Q: What does GGA-PBEsol give for rock-salt SnS (Fm-3m)?
A: The GH is 33.70 GPa, the aggregate Young's modulus Y (VRH) is 85.64 GPa, the C11 is 157.2 GPa, the C12 is 14.78 GPa, the C44 is 19.35 GPa and the ν_VRH is 0.271.
When SnS (Pnma) is measured, the shear modulus is 23.1 GPa (at room temperature, from the speeds of sound, on a sintered polycrystal), the Young's modulus is 39.6 GPa (ultrasonic pulse echo) and the Poisson's ratio is 0.251 (polycrystal, 97% dense, ultrasonic longitudinal and transverse speeds).

Task: estimate the GW (G0W0@PBE) result for the scandium indium nitride Sc2InN3 (P-3m1, #164).
Answer: calculated electronic band gap 2.02 eV

Q: What does GGA-PBE give for the titanium zinc tin carbide Ti4ZnSnC2 (P-6m2, #187)?
A: The calculated electronic band gap is 0.00 eV.

Q: What does GGA-PBE give for cubic cesium lead trifluoride (Pm-3m, #221)?
A: The cell volume per atom is 24.0 A^3/atom.
Experimentally, it has a volume of 22.12 Å³/atom (diffraction).

Q: What does GGA-PBEsol give for the ruthenium nickel silicide RuNiSi2 (P21, #4) (-3.6% isotropic strain within the (001) plane)?
A: The strain energy is 40.64 meV/atom and the direction-averaged in-plane stress σip (positive for tension) is -15.73 GPa.

Q: What does DFT-LDA give for the lutetium indium gallium nitride Lu3InGaN5 (R3m, #160)?
A: The E_f is -1.30 eV/atom.

Task: estimate the GGA-PBEsol result for Th2Co17 (R-3m).
Answer: a 8.243 Å, lattice parameter c 11.98 Å, D_calc 10.36 g/cm^3 and average nearest-neighbour interatomic distance 2.412 Å

Q: What does GGA-PBEsol give for rock-salt MgS (Fm-3m)?
A: The a is 5.178 Å, the D_calc is 2.696 g/cm^3, the average nearest-neighbour interatomic distance is 2.589 Å and the shortest distance between magnesium and a neighbouring atom is 2.589 Å.
Experiment gives it a = 5.19 Å (NaCl, 298 K) and a density of 2.68 g/cm³ (cubic, 298 K).

Q: What does PBE0 give for cobalt antimony sulfide (CoSbS) (P213, #198) ((001) plane strained biaxially by -2.4%, remaining dimensions unchanged)?
A: The calculated electronic band gap is 1.93 eV.
When unstrained CoSbS (Pbca) is measured, the band gap is 0.69 eV (polycrystal, Arrhenius slope of the intrinsic resistivity above 700 K).

Q: What does GGA-PBE give for NbTa2O6 (P-3m1) (+2.4% biaxial strain in the (0001) plane, other dimensions held)?
A: The calculated electronic band gap is 0.00 eV.

Q: What does PBE+D3(BJ) give for the niobium tungsten molybdenum sulfide NbW2MoS8 (P3m1, #156)?
A: The a is 3.187 Å, the lattice parameter c is 24.04 Å, the D_calc is 6.386 g/cm^3, the average nearest-neighbour interatomic distance is 2.419 Å, the shortest bond length from Mo to its first coordination sphere is 2.407 Å and the maximum first-shell Mo–neighbour separation r_max is 2.408 Å.

Task: estimate the GGA-PBE result for TaSi5C6 (P3m1, #156) ((0001) plane strained biaxially by +3%, remaining dimensions unchanged).
Answer: DOS within ~0.4 eV of EF 0.170 states/eV per atom and direction-averaged in-plane stress σip (positive for tension) 14.25 GPa

Q: What does PET-OMAD-S (machine-learned potential) give for In2Al2AsSb3 (Pmm2, #25) (+0.8% isotropic strain within the (100) plane)?
A: The strain energy is 1.081 meV/atom and the direction-averaged in-plane stress σip (positive for tension) is 0.725 GPa.

Q: What does GGA-PBEsol give for the titanium niobium oxide TiNbO4 (I-4m2, #119)?
A: The DOS within ~0.2 eV of EF is 0.633 states/eV per atom, the spin polarization near the Fermi level is 52.17 %, the maximum spin magnetic moment on a single atom is 0.392 μB and the total-energy difference E − E_I41/a is -67.99 meV/atom.

Task: estimate the GFN1-xTB (tight binding) result for SnSi2Ge3 (Cm, #8) (Cm atomic arrangement with 50% mixed pairs).
Answer: total energy with respect to the Cm configuration with 44% unlike-atom pairs -9.981 meV/atom

Q: What does GGA-PBEsol give for the magnesium zinc selenide MgZn2Se3 (P3m1, #156)?
A: The static dielectric constant ε0 is 9.3.

Q: What does GGA-PBE give for MgHgSeTe (R3m, #160)?
A: The GH is 13.68 GPa, the aggregate Young's modulus Y (VRH) is 36.59 GPa, the C11 is 62.92 GPa, the C12 is 29.98 GPa and the C13 is 23.48 GPa.

Q: What does GGA-PBEsol give for Cs2AuMnCl6 (P-3m1) (at 6 GPa)?
A: The net spin moment is 0.41 μ_B/atom.

Task: estimate the vdW-DF-C09 result for TiNbN2 (P-6m2).
Answer: DOS within ~0.2 eV of EF 0.616 states/eV per atom and average vF 2.428 10⁵ m/s

Q: What does GGA-PBE give for the Mn-Co-Pd compound MnCoPd (P3m1, #156)?
A: The net spin moment is 1.89 μ_B/atom.

Task: estimate the GGA-PBEsol result for Ge4Si (Imma, #74).
Answer: a 3.979 Å, lattice constant b 3.979 Å, lattice parameter c 27.98 Å, D_calc 4.777 g/cm^3, average nearest-neighbour interatomic distance 2.424 Å and shortest bond length from Ge to its first coordination sphere 2.409 Å

Task: estimate the PET-OMat-S (machine-learned potential) result for the magnesium bismuth tantalum nitride Mg2BiTaN4 (I-4m2, #119).
Answer: cell volume per atom 12.4 A^3/atom

Q: What does r²SCAN give for KMnHf2F11 (P-1)?
A: The maximum spin magnetic moment on a single atom is 4.650 μB.

Q: What does GGA-PBE give for MnP-type PdGe (Pnma) (remark: doubtful: it includes the strain energy of another functional's geometry)?
A: The E_f is -0.42 eV/atom.

Q: What does GGA-PBEsol give for the hafnium zirconium nitride HfZr5N6 (Cm, #8) (-0.8% isotropic strain within the (001) plane)?
A: The maximum first-shell Zr–neighbour separation r_max is 2.310 Å and the lattice strain perpendicular to the (001) planes is 0.571 %.

Task: estimate the PET-OMAD-S (machine-learned potential) result for the lithium titanium molybdenum oxide Li2TiMoO6 (R3, #146).
Answer: GH 55.22 GPa, aggregate Young's modulus Y (VRH) 141.6 GPa, C11 198.9 GPa, C12 52.81 GPa, C13 64.02 GPa and C33 215.8 GPa

Task: estimate the DFT-LDA result for γ-MoC (P-6m2).
Answer: lowest ω_opt(Γ) (< 0 if imaginary) 573.0 cm⁻¹

Q: What does GGA-PBEsol give for TaSbO5 (Amm2, #38) (-2.4% uniaxial deformation along [010], cell otherwise fixed)?
A: The average nearest-neighbour interatomic distance is 1.917 Å, the shortest bond length from O to its first coordination sphere is 1.855 Å and the maximum first-shell O–neighbour separation r_max is 2.201 Å.

Task: estimate the PET-OMAD-S (machine-learned potential) result for NbO2 (C2/m) (+2.25% biaxial strain in the (001) plane).
Answer: cell volume per atom 13.7 A^3/atom
Experiment gives unstrained NbO2 (I41/a) a volume of 11.72 Å³/atom (diffraction).

Task: estimate the r²SCAN result for NaCl-type gallium(III) nitride.
Answer: cell volume per atom 9.4 A^3/atom
Experiment gives GaN (P63mc) a volume of 11.52 Å³/atom (diffraction).

Task: estimate the HSE06@PBE result for K2TaNbO6 (P4/mmm) (at 5 GPa).
Answer: calculated lowest direct bandgap 3.844 eV

Task: estimate the GGA-PBE result for Y2InBN4 (Cm, #8).
Answer: cell volume per atom 18.4 A^3/atom